Simulation summary

According to r2SCAN+rVV10, the (101) tetragonal B2 Co1 Cr2 surface (P4/mbm) (t_film = 5.2 Å) has a vacuum work function of 4.17 eV. At the HSE level, Mg2Cd3Te5 (Cm) shows a computed widest gap in the density of states around EF of 2.142 eV and a computed energy gap between occupied and unoccupied states of 2.142 eV. Experimentally, Cd0.6Mg0.4Te (alloy, F-43m) has a band gap of 2.35 eV (film, 5 K). According to GGA-PBEsol, the (110) facet of orthorhombic CoB (cobalt monoboride) (Pnma) (t_film = 6.5 Å) has a specific surface energy of 3.15 J m⁻². According to r²SCAN, a Cl substitutional on Te in tetragonal Pd5 Sc1 Te1 (P4/mmm) (1 out of 4) has an average DOS within approximately ±0.4 eV of the Fermi level of 0.372 states/eV per atom.